Formula & Space group & Case & Functional & Remark & Result & experimental value \\
\hline
Nb$_{3}$MoSe$_{8}$ & Pmm2, orthorhombic & under biaxial strain of +3% in the (010) plane & rev-vdW-DF2 & doubtful & E(ε) − E(0) 19.04 meV per atom & - \\
In$_{4}$AlPAs$_{4}$ & Cm, monoclinic & under biaxial strain of -2% in the (010) plane & DFT (PBEsol) & doubtful: the gap is so narrow that the bands may be inverted & hole effective mass (harmonic mean over directions) 0.061 mₑ & - \\
LuF$_{3}$ & P$\bar{3}$m1, trigonal & -1.2% [0001] uniaxial strain & DFT (r2SCAN) & - & E(ε) − E(0) 1.467 meV per atom; uniaxial tensile stress (negative in compression) -3.935 GPa & - \\
LaNiLi & P$\bar{6}$2m, hexagonal & - & DFT (LDA) & - & computed E$_{gap}$ 0.00 eV & - \\
Ru4GeSi3 & R3 & on the lattice of Co4GeSi3 & DFT (PBE) & doubtful: the gap is so narrow that the bands may be crossed or inverted & computed E$_{gap}$ 0.14 eV & - \\
Hf$_{4}$C$_{3}$N & Pm$\bar{3}$m, cubic & - & DFT (PBEsol) & - & density of states within about 0.2 eV of the Fermi energy 0.172 states/eV per atom & - \\
InCu$_{7}$O$_{4}$ & C2/m, monoclinic & under biaxial strain of -2% in the (001) plane & HSE06+D3(BJ) & - & computed E$_{gap}$ 1.07 eV & - \\
GaAlPSb & Pmm2, orthorhombic & - & rSCAN & - & hole effective mass (harmonic mean over directions) 0.180 mₑ & - \\
Mn$_{4}$N & Pm$\bar{3}$m, cubic & - & DFT (r2SCAN) & - & density of states within about 0.2 eV of the Fermi energy 0.807 states/eV per atom; spin polarization around the Fermi energy 35.87 %; largest atomic spin magnetic moment 3.452 Bohr magnetons & ordered moment 0.9 μB (for Mn, face-centre Mn site, antiparallel to corner Mn) \\
CaSrHf$_{2}$O$_{6}$ & P4/mmm, tetragonal & at 3 gigapascals & DFT (PBE) & - & effective mass of electrons 0.49 mₑ & - \\
ordered Ni$_{2}$Ge$_{0.25}$Si$_{0.75}$ & Imm2, orthorhombic & at 4 gigapascals & DFT (PBEsol) & - & atomic volume 10.6 Å^3/atom & - \\
ordered Si$_{0.625}$Ge$_{0.375}$ & P$\bar{4}$3m, cubic & -2.25% [110] uniaxial strain & SevenNet-0 (machine-learned potential) & - & lowest q = 0 optical phonon frequency ν$_{opt}$ (minus sign if imaginary) 118.0 1/cm & - \\
CsCl-type YCu & - & lattice fixed to that of YZn & DFT (PBEsol) & without LO-TO splitting & highest Γ-point phonon frequency 124 1/cm & - \\
IrO2 & Pa-3 & - & DFT (r2SCAN) & - & atomic volume 9.7 Å^3/atom & IrO2 (P42/mnm): volume 10.68 Å³/atom (diffraction) \\
Pb4S3Se & Cmmm & +3% biaxial strain in the (001) plane, other dimensions held & DFT (PBE) & without LO-TO splitting & highest Γ-point phonon frequency 198 1/cm & - \\
MgO$_{2}$ & R$\bar{3}$m, rhombohedral & under +1.8% shear between [1$\bar{1}$00] and [0001] & DFT (PBE) & - & E(ε) − E(0) 0.588 meV per atom; τ$_{shear}$ 1.008 GPa & - \\
Ba$_{2}$ZrTiO$_{6}$ & Fm$\bar{3}$m, cubic & starting from the R3m structure & DFT (PBEsol) & without LO-TO splitting & highest Γ-point phonon frequency 770 1/cm & - \\
Ti$_{2}$Pt$_{2}$SSe$_{7}$ & P3m1, trigonal & under +1.8% shear between [1$\bar{1}$00] and [11$\bar{2}$0] & PW91 & - & density of states within about 0.4 eV of the Fermi energy 0.296 states/eV per atom & - \\
V$_{4}$CN$_{3}$ & Pmmm, orthorhombic & - & DFT (PBEsol) & - & ρ$_{calc}$ 6.280 g/cc; average nearest-neighbor distance 2.029 angstrom; unit-cell parameter a 2.888 angstrom; lattice constant b 4.078 angstrom; unit cell dimension c 5.789 angstrom; ⟨d⟩ from the V site to its 6 NNs 2.043 angstrom & - \\
LaLuAl$_{2}$O$_{6}$ & P$\bar{3}$m1, trigonal & - & MACE-MPA-0 (machine-learned potential) & - & E$_{form}$ -3.33 eV per atom & - \\
InGaSe2 & - & sheet & PBE0@PBE & doubtful & VBM depth below vacuum 6.80 eV & - \\
KH$_{2}$N & P4$_{2}$/ncm, tetragonal & - & PBE+D3(BJ) & without LO-TO splitting & highest Γ-point phonon frequency 3347 1/cm & KH2N (P21/m): highest zone-centre phonon 3253 cm⁻¹ (powder, 295 K, ATR FT-IR) \\
CoAl & P3m1, trigonal & - & DFT (PBEsol) & - & density of states within about 0.2 eV of the Fermi energy 0.897 states/eV per atom; mean Fermi velocity ⟨v$_{F}$⟩ 2.430 10⁵ m/s; spin polarization around the Fermi energy -42.53 %; largest atomic spin magnetic moment 1.215 Bohr magnetons; free-carrier plasma energy averaged over all directions 4.678 eV; in-plane Drude plasma frequency 4.534 eV & - \\
TiTa & Cmmm, orthorhombic & under biaxial strain of +3% in the (001) plane & rSCAN & - & density of states within about 0.2 eV of the Fermi energy 1.702 states/eV per atom; mean Fermi velocity ⟨v$_{F}$⟩ 3.597 10⁵ m/s; E(ε) − E(0) 16.99 meV per atom; avg. in-plane stress (+ = tension) 4.776 GPa & - \\
SrGa$_{2}$TiO$_{6}$ & R32, rhombohedral & lattice fixed to that of SrAl$_{2}$TiO$_{6}$ & LAK & - & computed minimum direct band gap 2.261 eV & - \\
HfPtSSe$_{3}$ & P3m1, trigonal & - & PBEsol+D3(BJ)-ATM & - & computed E$_{gap}$ 0.00 eV & - \\
Nb2C & P-3m1 & -0.5% biaxial strain in the (0001) plane & DFT (PBE) & without LO-TO splitting & highest Γ-point phonon frequency 612 1/cm & - \\
LiBiH6 & R-3 & - & AM05 & - & lowest q = 0 optical phonon frequency ν$_{opt}$ (minus sign if imaginary) 210.6 1/cm & - \\
tetragonal WO3 & P4/ncc & - & GLLB-SC & doubtful & hole effective mass (harmonic mean over directions) 2.019 mₑ & - \\
zincblende CdS & F$\bar{4}$3m, cubic & +2% [001] uniaxial strain & DFT (PBEsol) & doubtful & mean electronic dielectric constant ε$_{∞}$ 6.496; direction-averaged n(0) 2.549 & unstrained CdS (hawleyite, F-43m): refractive index 2.5 (at 589 nm); unstrained CdS (zincblende, F-43m): electronic permittivity 5.27 \\
Si6C5Ge & R3 & - & DFT (PBEsol) & - & unit-cell parameter a 5.573 angstrom; unit cell dimension c 15.89 angstrom; ρ$_{calc}$ 3.512 g/cc; average nearest-neighbor distance 1.941 angstrom & - \\
GeTeO4 & Cmmm & at 20 GPa & DFT (PBEsol) & - & volume change -8.169 % & - \\